Computed values

Task: estimate the r2SCAN meta-GGA result for BeSiN2 in Pmc2_1, #26.
Answer: κ_lat along the a axis at 300 K from the phonon Boltzmann equation in r2SCAN 274.28 W/m·K, b-axis κl at T = 300 K obtained by solving the BTE with the r²SCAN functional 142.18 W/m·K, c-axis κ_lat at 300 K from first-principles Boltzmann transport (r²SCAN) 170.25 W/m·K, phonon MFP at 50% of cumulative κL at 300 K from the Boltzmann transport equation with r2SCAN 171.7 nm, isotopically pure average lattice thermal conductivity at 300 K (r2SCAN, BTE) 206.78 W/m·K and four-phonon contribution to the total scattering rate of heat-carrying phonons at 300 K (BTE, r2SCAN) 2.2 %

Q: What does r2SCAN meta-GGA give for ZnSc3O in Pm-3m, #221 (spin-orbit: if heavy)?
A: The r2SCAN logarithmically averaged phonon energy ħω_log, with the spin-orbit coupling correction if any is 26.8 meV and the electron–phonon coupling constant times mean square phonon energy (r2SCAN, including any spin–orbit correction) is 207 meV².

Q: What does r2SCAN meta-GGA give for InBr3 in P-3, #147?
A: The K0 is 17 GPa.

Q: What does r²SCAN+U give for GaMoO3 in P63/mmc (temperature: 300, grain: 20) (remark: without scattering by spins)?
A: The maximum directional κL at 300 K from the r2SCAN+U phonon Boltzmann transport equation is 54.18 W/m·K, the orientation-averaged κph at 300 K with all elements monoisotopic (Boltzmann transport, r2SCAN with a Hubbard U correction) is 53.39 W/m·K, the κL along a at 300 K (BTE, r2SCAN+U) is 54.18 W/m·K, the b-axis lattice thermal conductivity κl at T = 300 K from Boltzmann transport theory at the r²SCAN+U level is 54.18 W/m·K and the κL along c at 300 K (r2SCAN+U, phonon BTE) is 44.22 W/m·K.

Task: estimate the r2SCAN meta-GGA result for MgIn2Ga2O7 in P63mc.
Answer: K0 181 GPa

Task: estimate the r2SCAN meta-GGA result for Be2Zn3Te5(42-3) in C2, #5.
Answer: surface formation energy 0.36 J/m²

Q: What does r2SCAN meta-GGA give for the (110) surface of MnNiAs in P4/nmm?
A: The work function Φ is 4.59 eV.

Q: What does r2SCAN meta-GGA give for pyrochlore Ir2Ca2O7?
A: The mean atomic volume is 12.0 Å³/atom.

Q: What does derived from HSE06 and from r²SCAN's bands fitted to HSE06's (with spin-orbit coupling) give for InSbO4 in P21/c (temperature: 300, bands: hse06, carriers: electrons, doping: 19)?
A: The theoretical energy gap including spin-orbit interaction is 2.74 eV.

Task: estimate the r2SCAN meta-GGA result for wurtzite GaN in P6_3mc, #186.
Answer: shear modulus G 114 GPa and E-modulus 287 GPa
As measured, it has a shear modulus of 123 GPa (isotropic average of measured elastic constants) and a Young's modulus of 323 GPa (single crystal, 298 K).

Q: What does r2SCAN meta-GGA give for CuAu-type GaCuS2(001)?
A: The surface formation energy is 0.50 J/m².

Q: What does r²SCANh give for Hf2Ga3Lu4CsO15 in P3, #143?
A: The formation energy from the elements is -3.16 eV/atom.

Q: What does Boltzmann equation in r²SCAN give for hexagonal GaYO3 in P6_3cm, #185?
A: The fraction of the phonon thermal conductivity carried by interband tunneling at 300 K (r2SCAN BTE) is 6.83 %, the κL anisotropy (max/min) at 300 K from the r²SCAN phonon BTE is 1.54, the lattice thermal conductivity along the least conductive direction at 300 K (r2SCAN) is 9.50 W/m·K, the average phonon broadening relative to mode frequency at 300 K from the BTE with the r2SCAN functional is 2.78 % and the orientation-averaged phonon thermal conductivity at 300 K from r²SCAN Boltzmann transport calculations is 11.27 W/m·K.

Q: What does r2SCAN meta-GGA give for Ga2KF6 in Fm-3m, #225?
A: The shear modulus G is 42 GPa and the E-modulus is 110 GPa.

Q: What does r²SCAN+rVV10 give for tolbachite (CuCl2)?
A: The magnetic moment per atom is 0.00 μ_B/atom.

Task: estimate the AMSET without the carriers' screening of phonons (r²SCAN's bands fitted to HSE06's, with spin-orbit coupling) result for chalcopyrite SnMgSb2 (temperature: 600, bands: hse06, carriers: electrons, doping: 19).
Answer: POP share of the total electron scattering rate at 600 K (pure crystal) 74 %, polar optical phonon scattering rate of electrons in the pure crystal at 600 K 25.8 per ps and n-type Seebeck coefficient S (10¹⁹ cm⁻³, 600 K, AMSET) -374 μV/K